Calculated properties

Q: What does DFT (PBEsol) give for triclinic ordered HgS0.5Se0.5 (space group P1, triclinic)?
A: The computed electronic band gap is 0.0 eV.

Task: estimate the PBE+U result for orthorhombic Eu2 Pb5 Rh3 (space group Cmc2_1, orthorhombic).
Answer: mean atomic volume 25 Å^3/atom

Task: estimate the PW91 result for ScZnAlO4 (space group R3m).
Answer: mean atomic volume 11 Å^3/atom

Q: What does DFT (PBEsol) give for cubic Cu1 Ni1 (space group Pm-3m, cubic)?
A: The mean atomic volume is 11 Å^3/atom.

Task: estimate the SevenNet-l3i5 (machine-learned potential) result for trigonal Cd1 Mg3 O6 Zn2 (space group P3m1, trigonal) (+1% equibiaxial strain in (0001)).
Answer: strain energy per atom 1.314 meV/atom and average in-plane stress (tensile positive) 1.586 GPa

Task: estimate the DFT (PBEsol) result for rock-salt silver(I) iodide.
Answer: mean atomic volume 27 Å^3/atom
Experiment gives AgI (P6mm) a volume of 34.45 Å³/atom (diffraction).

Q: What does DFT (LDA) give for monoclinic Fe2 Mn1 Ni3 (space group P2/m, monoclinic) (-0.75% equibiaxial strain in (001))?
A: The density of states within about 0.2 eV of the Fermi energy is 1.182 states/eV per atom, the degree of spin polarisation around EF is 22.32 % and the maximum spin magnetic moment on a single atom is 2.243 μB.

Task: estimate the GFN1-xTB (tight binding) result for monoclinic ordered W0.5Mo0.5Se1.75Te0.25 (space group Pm, monoclinic) (-0.75% equibiaxial strain in (100)) (remark: doubtful: it relaxed to a cell whose proportions differ from the given one's by over 8%).
Answer: reciprocal of the direction-averaged inverse hole effective mass 0.716 m_e, strain energy per atom 1.052 meV/atom and average in-plane stress (tensile positive) -1.229 GPa

Task: estimate the non-SCC DFTB (tight binding) result for alpha-quartz SiO2 (space group P3121) (+0.75% biaxial strain in the (0001) plane).
Answer: strain energy per atom 0.334 meV/atom and average in-plane stress (tensile positive) 0.562 GPa

Task: estimate the PET-OMat-S (machine-learned potential) result for monoclinic N6 Sc5 Y1 (space group C2/m, monoclinic).
Answer: Voigt–Reuss–Hill shear modulus 141.5 GPa, E_VRH 338.2 GPa, Hill-averaged Poisson ratio 0.195, polycrystalline longitudinal elastic wave velocity vl 9.050 km s⁻¹, shear sound speed (polycrystalline) 5.571 km s⁻¹ and ΘD (elastic) 797.8 K

Q: What does DFT (PBEsol) give for a sheet of BiSbS3?
A: The ⟨dNN⟩ is 2.722 angstrom, the distance between the outermost atomic planes is 6.536 angstrom, the lattice parameter along the a axis is 3.921 angstrom and the S-site bond distance averaged over the first neighbor shell is 2.797 angstrom.

Task: estimate the DFT (PBE) result for monoclinic ordered Mg0.5Zn0.5SiN2 (space group P2_1, monoclinic) (-3% uniaxial strain parallel to [001]).
Answer: strain energy per atom 7.952 meV/atom and axial stress under uniaxial loading (tensile positive) -7.915 GPa

Q: What does PBEsol+D3 give for delafossite copper indium oxide (space group R-3m, rhombohedral) (remark: without LO-TO splitting)?
A: The highest optical phonon frequency at Γ is 659 cm-1.
In the lab, CuInO2 (R-3m) shows a highest zone-centre phonon of 678 cm⁻¹ (3-layer polytype, powder, Raman).

Q: What does SevenNet-0 (machine-learned potential) give for tetragonal Ba1 O6 Pb1 Sn2 (space group P4/mmm, tetragonal) (+1% uniaxial strain parallel to [001])?
A: The mean atomic volume is 14 Å^3/atom.

Task: estimate the PET-OMAD-S (machine-learned potential) result for PbIrPAs (space group P3m1) (remark: doubtful: it relaxed to a cell whose proportions differ from the given one's by over 8%).
Answer: mean atomic volume 24 Å^3/atom

Task: estimate the PBE0@PBE result for rhombohedral ordered MgS0.5Se0.5 (space group R3m, rhombohedral).
Answer: computed electronic band gap 4.4 eV

Task: estimate the DFT (PBEsol) result for CCTO (CCTO) (ε_biax = +1.5% in the (111) plane, all other strains zero).
Answer: ⟨dNN⟩ 2.001 angstrom, min. Ca–1NN distance 2.601 angstrom and first-shell Ca bond distance (max.) 2.622 angstrom

Q: What does DFT (PBE) give for Ca3FeN3 (space group P63/m)?
A: The magnetization M is 0.0 Bohr magnetons per atom.

Task: estimate the DFT (r2SCAN) result for tetragonal Mn3 O1 Pt1 (space group P-4m2, tetragonal).
Answer: density of states within about 0.4 eV of the Fermi energy 0.384 states/eV per atom and maximum spin magnetic moment on a single atom 4.092 μB

Q: What does DFT (r2SCAN) give for monoclinic Ge2 Mg3 N6 Si1 (space group C2/m, monoclinic)?
A: The crystallographic density Dx is 5.043 g/cm3, the ⟨dNN⟩ is 2.013 angstrom, the lattice parameter along the a axis is 5.054 angstrom, the cell length b is 8.753 angstrom, the lattice constant c is 5.199 angstrom and the lattice parameter β (conventional cell) is 109.0 deg.

Q: What does rev-vdW-DF2 give for trigonal ordered In0.5Ga0.5N (space group P3m1, trigonal) (remark: without LO-TO splitting)?
A: The highest optical phonon frequency at Γ is 633 cm-1.

Q: What does DFT (PBE) give for 2H delafossite copper gallium oxide (+1.5% equibiaxial strain in (0001))?
A: The computed minimum direct band gap is 1.361 eV.
When unstrained CuGaO2 (Pna21) is measured, the band gap is 1.47 eV (powder, diffuse reflectance absorption edge).

Q: What does DFT (PBEsol) give for monoclinic Co3 Ni3 Pt2 (space group Pm, monoclinic) (+4.5% uniaxial strain parallel to [010])?
A: The first-shell Co bond distance (max.) is 2.697 angstrom and the avg. transverse strain εT is -1.336 %.

Q: What does DFT (r2SCAN) give for BiOBr (space group Pnma) (+1.5% biaxial strain in the (001) plane)?
A: The mean atomic volume is 23 Å^3/atom.
Experiment gives unstrained BiOBr (P4/nmm) a volume of 20.64 Å³/atom (diffraction).